Simulation summary

SnHgTl₂S₄ in C2, No. 5 by DD-RSH-CAM → calculated band gap 2.43 eV
1T-PdSe2 in P-3m1, (11-20) surface, 7.5 Å film by hybrid DFT (HSE06) → calculated band gap 0.00 eV [measured: bulk PdSe2 (layered pentagonal, Pbca): band gap 0.5 eV (optical transmission and reflection)]